First-principles data

ordered In0.75Ga0.25N (P-43m, #215), In-site Hf, 1 of 12 replaced
functional: optB88-vdW
calculated HOMO-LUMO gap: 0.000 eV

δ-GaSe (P63mc, #186), two-dimensional crystal, 1-layer
functional: PBE+D3(BJ)
formation energy from the elements: -0.51 eV atom⁻¹

AlGa5P6 (P3m1, #156), Ga-site Sn (site 1 of 5), 20% Sn doping
functional: r²SCAN
remark: doubtful: the moment doesn't fit the electron count, so bands are partly filled on this k-mesh
net spin magnetic moment per cell: 0.697 Bohr magnetons
max. atomic spin moment m_s: 0.119 Bohr magnetons

CaCdI4 (P2/m, #10), two-dimensional crystal, 1-layer
functional: PBE+D3
effective mass of electrons: 0.42 m_e

BiFeV (F-43m, #216), vanadium-site Ta, 1 of 8 replaced
functional: vdW-DF-cx
calculated largest E_g near the Fermi energy: 0.320 eV
calculated HOMO-LUMO gap: 0.320 eV

Sc4AlGaN6 (C2/m), (010) surface, 9.2 Å film
functional: r2SCAN0
ionisation energy: 4.36 eV

F6Na2Ni (Fm-3m, #225)
functional: GGA-PBE
formation energy from the elements: -2.10 eV atom⁻¹

Si3Ge3N8 (Pm)
functional: GGA-PBEsol
cell length a: 7.844 Å
b: 3.006 Å
cell parameter along the c axis: 7.872 Å
β (conventional cell): 119.6 °

BiIn (100) (P4/nmm, #129), 14.7 Å thick film
functional: GGA-PBEsol
surface energy γ: 0.52 J m⁻²

B4W (Immm, #71), B-site C, +1.5% (001) epitaxial strain, dopant fraction 1/32
functional: PET-MAD-S 1.6 (machine-learned potential)
substitution energy E_sub: 2.06 eV

ordered In0.4Ga0.2Al0.4Sb (Cm, #8), neutral antisite In on the Al sublattice (site 1 of 2), 30 atoms per supercell
functional: GGA-PBE
average outward displacement of the defect's nearest neighbors: 0.125 Å
greatest distance moved by any host atom: 0.144 Å

Si (001) (C2/m, #12), hydrogen-terminated film, 14.1 Å thick
functional: GGA-PBEsol
electron affinity: 4.08 eV

rock-salt MgSe (001), 8.2 Å thick film
functional: SCAN
remark: doubtful: it includes the strain energy of another functional's geometry
surface energy γ: 0.43 J m⁻²

Ag3AuHg4I4Te4 (Pm, #6)
functional: GGA-PBEsol
average volume per atom: 32.8 Å³ per atom

BrPV (P63mc, #186), Br-site Cl, 1 of 8 replaced
functional: PET-OMat-S (machine-learned potential)
remark: doubtful: it includes the strain energy of another functional's geometry
substitution energy E_sub: -0.62 eV

Hf2S (P63/mmc, #194), (0001) biaxial strain, ε_∥ = -0.8%
functional: GGA-PBE
density of states within about 0.4 eV of the Fermi energy: 0.431 states/eV per atom

fcc Ti (001), 10.3 Å thick film
functional: GGA-PBEsol
density of states within about 0.2 eV of the Fermi energy: 1.974 states/eV per atom

CTa, (001)-oriented film, ~11 Å thick
functional: GGA-PBE
density of states within about 0.2 eV of the Fermi energy: 0.357 states/eV per atom

ordered SbCl1.5I1.5 (P31m, #157), two-dimensional crystal, 2 layers thick
functional: PBE+D3(BJ)
mean NN distance: 2.818 Å
height difference Δz between the highest and lowest atoms: 9.766 Å
mean spacing of neighbouring layers: 6.474 Å

Mo3Al3Si2Ge (C2)
functional: PET-OMat-S (machine-learned potential)
v_t (polycrystal): 4.020 km s⁻¹
θ_D from elastic constants: 542.6 K

AlAs6In5 (P1, #1), In-site Zn (site 2 of 5), 1 of 10 replaced
functional: r²SCAN
substitution energy E_sub: 0.69 eV

S3Zr, two-dimensional crystal
functional: GGA-PBEsol
directional harmonic mean hole mass ⟨1/m_h*⟩⁻¹: 0.459 m_e
average in-plane Young's modulus Y_2D: 88.31 N/m

ordered Ge0.25Sn0.75 (P2/m, #10), Sn-site Ga (next to 1 Ge and 3 Sn), 4.17% Ga doping
functional: GGA-PBEsol
density of states within about 0.4 eV of the Fermi energy: 0.150 states/eV per atom

GaS (P63mc), sheet, 3 layers
functional: MACE-MPA-0+D3(BJ) (machine-learned potential)
energy of cleavage: 0.33 J m⁻²

orthorhombic CsPbBr3 (Pnma), (010) surface, 9.1 Å film
functional: optB88-vdW
ionisation energy: 5.82 eV
experimental value: CsPbBr3 (Pnma): ionisation energy 5.8 eV (film)

Mg2CdZnS4 (R-3m), Cl substituting for S (next to 3 Cd and 3 Mg), 25% Cl
functional: LDA
remark: doubtful
net spin magnetic moment per cell: 0.250 Bohr magnetons
max. atomic spin moment m_s: 0.068 Bohr magnetons

InAlN2 (P3m1), neutral Al vacancy (site 1 of 3), 36-atom cell, from the pure elements
functional: GGA-PBE
remark: doubtful: it includes the strain energy of another functional's geometry
ΔE_f: 7.62 eV

cubic Ag2O (Pn-3m, #224)
functional: GGA-PBEsol
calculated HOMO-LUMO gap: 0.000 eV

Ga3In2Sb5 (R3m)
functional: RPBE+D3
remark: doubtful
density of states within about 0.4 eV of the Fermi energy: 0.038 states/eV per atom

FeSe, (10-10)-oriented film, ~10 Å thick
functional: GGA-PBE
calculated E_g: 0.00 eV

Al2BN3 (100) (Cmc21, #36), 4.5 Å thick film
functional: PBE0@PBE
ionisation energy: 5.74 eV

Ba3HfO9Zr2 (P4/mmm, #123), Ba-site Sr (site 1 of 2), 1 of 6 replaced
functional: GGA-PBE
substitution energy E_sub: 0.07 eV